HSE06 hybrid DFT predicts that zinc metatitanate (110) (space group Cmc2_1) (11.8-Å-thick slab) has an IP of 8.1 eV.
HSE06 hybrid DFT predicts that the (001) surface of SrHN (space group Pnma) (11.1 Å film) has an IP of 2.8 eV.
r2SCAN meta-GGA predicts that BaSrTe2 (11-20) (space group R3m) (11.7-Å-thick slab) has an IP of 4.3 eV.
HISS predicts that Sr2AsI (11-20) (space group R-3m) (4.6-Å-thick slab) has an IP of 4.1 eV.
DFT-LDA predicts that the (100) surface of In5P3Sb2 (space group C2) (19.4 Å film) has an IP of 4.4 eV.
DFT (PBEsol) gives cadmium diarsenide (001) (space group P2_1/c) (8.2-Å-thick slab) (remark: doubtful: the cells may differ in a second way, such as a distortion that only some of them made, so their differences needn't come from the stated change) an IP of 4.6 eV.
SCAN+rVV10 predicts that K2TlBr3 (010) (space group Immm) (9.8-Å-thick slab) has an IP of 5.9 eV.
BEEF-vdW gives ScCuSe2 (100) (space group C2/m) (12.5-Å-thick slab) an IP of 5.0 eV.
DFT (PBEsol) predicts that Sr2ZnNBi (010) (space group P2_1/m) (4.2-Å-thick slab) has an IP of 2.5 eV.
PBEsol+U gives the (10-11) surface of SrTiO3 (space group R-3) (8.9 Å film) an IP of 4.2 eV. In the lab, SrTiO3 (cubic perovskite, Pm-3m) shows an ionisation energy of 7.5 eV ((001) face, photoelectron spectroscopy).
HSE06 hybrid DFT predicts that the (11-20) surface of CaAlSiH (space group P3m1) (8.2 Å film) has an IP of 4.4 eV.
r²SCAN+D3(BJ)-ATM gives a two-dimensional crystal of RhTeBr (space group C2/m) (2-layer slab) an IP of 5.5 eV.